At the MN15-L level, Y2BiSbSe6 (space group Pm) (on the lattice of Y2BiSbS6) shows a calculated smallest direct gap of 0.930 eV.
According to PET-MAD-S 1.6 (machine-learned potential), BaSrAuGa (space group R3m, No. 160) has an elastic constant C44 of 0.46 GPa, a Poisson's ratio (Hill average) of 0.344, a longitudinal speed of sound in a polycrystal of 1.972 km/s, a transverse speed of sound in a polycrystal of 0.963 km/s and an elastic Debye temperature of 95.94 K.
According to HSE06 hybrid DFT, SnGe2SiO8 (space group P-4, No. 81) has a calculated smallest direct gap of 5.254 eV.
According to DFT (PBEsol), Ti2VCN2 (space group Cm) has a density of states within about 0.2 eV of the Fermi level of 0.791 states/eV per atom, a spin polarisation near the Fermi level of 1.93 %, a shear modulus (Hill average) of 146.9 GPa, a Young's modulus (Hill average) of 374.4 GPa, a largest spin moment on one atom of 0.054 μB and a Drude plasma energy (mean over directions) of 2.615 eV.
According to rVV10, MgGa2SnO6 (space group P-3m1) has a volume of 12 Å³/atom.
According to r2SCAN+rVV10, Ga2AlNP2 (space group I-4m2) (-1.5% uniaxial strain along [001]) has a volume of 17 Å³/atom.
At the DD-RSH-CAM+SOC level, Ca4N2ClI (space group R-3m, No. 166) shows a calculated smallest direct gap of 3.794 eV.
According to DFT (PBEsol), LaAgPt2Zn2 (space group Cccm, No. 66) has a volume of 18 Å³/atom.
According to rVV10, hafnium ditelluride (space group I4/mmm, No. 139) (remark: without LO-TO splitting) has a top optical phonon of 148 cm-1.
At the r2SCAN meta-GGA level, NaCuAl2O4 (space group R-3m, No. 166) (1 + 1 superlattice) shows an energy of formation of -2.5 eV/atom.
At the r2SCAN meta-GGA level, V3Mo2 (space group R-3m, No. 166) (at 12 GPa) shows a density of states within about 0.2 eV of the Fermi level of 0.758 states/eV per atom.
According to PET-OMAD-S (machine-learned potential), Ge5SSeTe3 (space group Cm) (+2% biaxial strain in the (001) plane, other dimensions held) has an energy relative to the unstrained cell of 5.080 meV/atom and a mean in-plane stress, positive in tension of 1.638 GPa.
According to TM, Cd4HgSeTe4 (space group I-4, No. 82) (+2.4% uniaxial strain along [110]) has a calculated band gap of 0.5 eV.
At the HSE06 hybrid DFT level, CaHfO3 (space group Cmcm) shows a calculated band gap of 4.7 eV.
At the SevenNet-l3i5 (machine-learned potential) level, magnesium cyanamide (space group P6_3/mmc, No. 194) shows a volume of 11 Å³/atom.
According to HSE06 hybrid DFT, BaSn2S3 (space group I4/mmm, No. 139) has a calculated smallest direct gap of 0.851 eV.
At the HSE06 hybrid DFT level, α-cristobalite silicon dioxide (space group P4_12_12, No. 92) (+2% biaxial strain in the (100) plane) shows a calculated smallest direct gap of 7.330 eV. As measured, unstrained SiO2 (P42/mnm) has an optical gap of 8.75 eV (single crystal, 290 K, optical absorption threshold).
According to MACE-MPA-0 (machine-learned potential), Mg2Sc3Cu (space group P4/mmm, No. 123) has a volume of 21 Å³/atom.
At the r2SCAN meta-GGA level, tiemannite (mercuric selenide) shows a lattice constant a of 6.184 Å, a density of 7.853 g/cm³, a mean distance to the nearest neighbour of 2.678 Å and a mean distance from Hg to its 4 nearest neighbours of 2.678 Å. Experimentally, it has a = 6.07 Å (zinc blende, 300 K) and a density of 8.3 g/cm³ (tiemannite).
According to WC, MgAgBi (space group P4/nmm, No. 129) has a bulk modulus of 56 GPa.
According to DFT (PBEsol), MgHgSe2 (space group Pmn21) (remark: without LO-TO splitting) has a top optical phonon of 256 cm-1.
According to HSE06 hybrid DFT, Zn2Sn2As3Sb (space group C2, No. 5) (-0.8% biaxial strain in the (001) plane) has a calculated band gap of 0.5 eV.
According to WC, vanadium monosulfide (space group P-6m2, No. 187) (on the lattice of TiS) has a density of states within about 0.2 eV of the Fermi level of 0.943 states/eV per atom and a mean Fermi velocity of 2.913 10⁵ m/s.
According to r2SCAN meta-GGA, Nb2Cr (space group I4/mcm) has a density of 8.010 g/cm³, a mean distance to the nearest neighbour of 2.621 Å, a lattice constant a of 6.193 Å, a lattice constant c of 5.142 Å and a mean distance from the Cr site to its 10 nearest neighbours of 2.632 Å.
According to DFT (PBEsol), MgHfGa2 (space group P4/mmm, No. 123) has an elastic Debye temperature of 348.3 K.
At the PET-MAD-S 1.6 (machine-learned potential) level, HfZrMoN3 (space group P-6m2, No. 187) shows a volume of 11 Å³/atom.
According to evGW0@r2SCAN, silver aluminum diselenide (space group P3m1, No. 156) has a calculated band gap of 2.1 eV. Experimentally, AgAlSe2 (chalcopyrite, I-42d) has a band gap of 2.55 eV.
At the DFT-LDA level, Pb6HfO8 (space group Fm-3m, No. 225) shows an energy of formation of -1.7 eV/atom.
At the r2SCAN meta-GGA level, BAl2N3 (space group Cc) (+2% biaxial strain in the (100) plane, other dimensions held) shows a calculated smallest direct gap of 3.842 eV.
According to DFT (PBEsol), A15 Mo3Sn (space group Pm-3n) has a lowest optical phonon at the zone centre (negative if imaginary) of 105.5 cm⁻¹.
At the r2SCAN+rVV10 level, ordered WSe1.5Te0.5 (space group P3m1, No. 156) (-3% biaxial strain in the (0001) plane) shows a strain normal to the (0001) plane of 1.437 %.
At the PET-OMat-S (machine-learned potential) level, TaNiGe (space group P6_3mc, No. 186) shows an energy of formation of -0.3 eV/atom.